ScGaAl, film with its surfaces parallel to the (001) planes, thickness: approx. 8 Å, indexing: ordered cell, substitution: Ge for outermost Ga by r2SCAN (remark: doubtful) -> density of states N(E) averaged over approximately E_F ± 0.2 eV 0.607 states/eV per atom
tetragonal YPt₅As (space group P4/mmm), neutral vacancy on the Y sublattice, 28-atom supercell, referenced to the pure elements by PBEsol -> E_f 5.59 eV
tetragonal HgZnTe₂ (space group I-42d), (110) surface, 6.7 Å thick film by PBEsol -> surface formation energy 0.27 J m⁻²
Ca2Y2Au3 (space group R-3m), neutral Y vacancy, 28-atom cell by r2SCAN -> average nearest-neighbor outward relaxation at the defect site 0.233 Å, maximum atomic displacement in the host lattice 0.326 Å
trigonal Mg₃MnN₃ (space group P3), neutral Mg-on-Mn antisite defect, supercell of 42 atoms by r2SCAN (remark: doubtful: the moment doesn't fit the electron count, so bands are partly filled on this k-mesh) -> net spin magnetic moment per cell 2.334 μ_B, highest spin moment of any atom 2.002 μ_B
rhombohedral Hf₃Zr₅N₈ (space group R-3m), C-for-N substitution (next to 3 Hf and 3 Zr), site fraction 1/16 by PBEsol -> density of states N(E) averaged over approximately E_F ± 0.4 eV 0.301 states/eV per atom
Fe6Co2PdNi3 (space group P2/m), Ru substituting for Co, 1 in 4 by WC -> density of states N(E) averaged over approximately E_F ± 0.4 eV 1.014 states/eV per atom, spin polarization near E_F -25.76 %, net spin magnetic moment per cell 39.56 μ_B, highest spin moment of any atom 2.616 μ_B
Zr2HfNbSi4Bi4 (space group I4mm) by LDA -> density of states N(E) averaged over approximately E_F ± 0.4 eV 0.400 states/eV per atom
B1 PuSb by mTASK -> magnetization M 2.52 Bohr magnetons per atom; vs experiment: net moment 0.335 μB/atom (by magnetisation measurements)
BaSr2Bi2 (space group P-3m1) by LDA -> calculated band gap 0.35 eV
Hf2PdGe2 (space group P4/mbm), (100) surface, 6.5 Å film by LDA (remark: doubtful: it includes the strain energy of another functional's geometry) -> surface formation energy 2.10 J m⁻²
Nb4AlC3 (space group P63/mmc), Co substituting for Al, 16.7% Co by r²SCAN+rVV10 -> density of states N(E) averaged over approximately E_F ± 0.4 eV 0.290 states/eV per atom, spin polarization near E_F -16.21 %, net spin magnetic moment per cell 2.068 μ_B, highest spin moment of any atom 2.070 μ_B
monoclinic SrPt₂SnAs (space group P2₁/m), (010) surface, 6.7 Å thick film by PBEsol -> E_vac − E_F 3.92 eV
ZnAl₂O₄ spinel (space group Fd-3m), Nb-for-Zn substitution, site fraction 1/8 by HSE06 (remark: doubtful: the moment doesn't fit the electron count, so bands are partly filled on this k-mesh) -> calculated width of the largest electronic gap close to E_F 4.306 eV, calculated gap between the highest occupied and lowest unoccupied levels 0.000 eV, net spin magnetic moment per cell 2.75 μ_B, highest spin moment of any atom 1.942 μ_B
trigonal In₂PAs (space group P3m1), neutral vacancy on the As sublattice (site 3 of 4), supercell of 48 atoms by r²SCAN+D3(BJ)-ATM (remark: doubtful) -> net spin magnetic moment per cell 0.973 μ_B
monoclinic Sn₅Se₄ (space group P2₁/c) by r2SCAN (remark: doubtful: it includes the strain energy of another functional's geometry) -> enthalpy of formation -0.31 eV atom⁻¹
orthorhombic ScTe₂ (space group Immm), (100) surface, 11.7 Å thick film by BEEF-vdW (remark: doubtful: it includes the strain energy of another functional's geometry) -> surface formation energy 0.61 J m⁻²
monoclinic Mo₂VSe₅Te (space group Cm), 2D form, 1L by r²SCAN+D3(BJ) (remark: doubtful) -> E_vac − E_VBM 5.63 eV
trigonal WTi₂O₆ (space group P-31m), (10-10) surface, 12.9 Å thick film by r2SCAN -> calculated band gap 0.00 eV
SnAt2 (space group P63mc), sheet, 1 layer by LDA -> effective mass of electrons 0.18 m₀
tetragonal TaCoAl₂ (space group P4/mmm), (110) surface, 10.0 Å thick film by HSE06 (remark: doubtful) -> E_vac − E_F 4.40 eV
tetragonal ScFeSi (space group P4/nmm), (100) surface, 7.8 Å thick film by PBEsol -> ⟨d_NN⟩ 2.362 Å, geometric slab thickness excluding atomic radii 5.916 Å, shortest interatomic distance d_min 2.245 Å
L12 PtCu₃ by PBEsol -> avg. Fermi velocity v_F 5.481 10⁵ m/s
monoclinic ScCuSe₂ (space group P2/m), Br-for-Se substitution (next to 2 Cu and 3 Sc), x_Br = 12.5% by MS1 -> calculated width of the largest electronic gap close to E_F 0.650 eV, calculated gap between the highest occupied and lowest unoccupied levels 0.000 eV